First-principles data

At the PBEsol level, CsCl-type CuSc shows a ρ of 5.454 g/cc, an average nearest-neighbor distance ⟨dNN⟩ of 2.779 Å, a lattice parameter a of 3.209 Å and a mean distance d_avg of the 8 nearest atoms from the Cu site of 2.779 Å. Experimentally, CuSc (Pm-3m) has a = 3.257 Å (experimental lattice constant quoted from earlier work). According to PBEsol, Ti3CN (#160) has a ρ of 4.973 g/cc, an average nearest-neighbor distance ⟨dNN⟩ of 2.075 Å, a lattice parameter a of 3.020 Å, a c-axis lattice parameter of 21.51 Å and an avg. 1NN shell distance (Ti site) of 2.103 Å. According to PBEsol, HfBa2O4 (#139) has a ρ of 7.532 g/cc, an average nearest-neighbor distance ⟨dNN⟩ of 2.229 Å, a lattice parameter a of 4.136 Å, a c-axis lattice parameter of 13.33 Å and a mean distance d_avg of the 6 nearest atoms from the Hf site of 2.076 Å. According to PBEsol, fluorite-type Ga2Au has a ρ of 9.915 g/cc, an average nearest-neighbor distance ⟨dNN⟩ of 2.635 Å, a lattice parameter a of 6.085 Å and a mean distance d_avg of the 4 nearest atoms from the Ga site of 2.635 Å. Experimentally, it has a = 6.08 Å (fluorite, 298 K). According to PBEsol, zinc-blende AlP has a ρ of 2.353 g/cc, an average nearest-neighbor distance ⟨dNN⟩ of 2.368 Å, a lattice parameter a of 5.469 Å and a mean distance d_avg of the 4 nearest atoms from the P site of 2.368 Å. When it is measured, the density is 2.42 g/cm³ and a = 5.45 Å (zincblende, 298 K). At the PBEsol level, ReC2 (#194) shows a ρ of 12.23 g/cc, an average nearest-neighbor distance ⟨dNN⟩ of 2.116 Å, a lattice parameter a of 3.138 Å, a c-axis lattice parameter of 6.698 Å and a mean distance d_avg of the 3 nearest atoms from the C site of 2.116 Å. At the PBEsol level, SbAlP2 (#156) shows a ρ of 3.461 g/cc, an average nearest-neighbor distance ⟨dNN⟩ of 2.431 Å, a lattice parameter a of 3.833 Å, a c-axis lattice parameter of 7.943 Å and a mean distance d_avg of the 4 nearest atoms from the Sb site of 2.811 Å. At the PBEsol level, Ba3K (#225) shows a ρ of 3.050 g/cc, an average nearest-neighbor distance ⟨dNN⟩ of 4.304 Å, a lattice parameter a of 9.940 Å, an average distance d_avg from K to the 8 nearest atoms of 4.304 Å and an average distance d_avg from Ba to the 8 nearest atoms of 4.304 Å.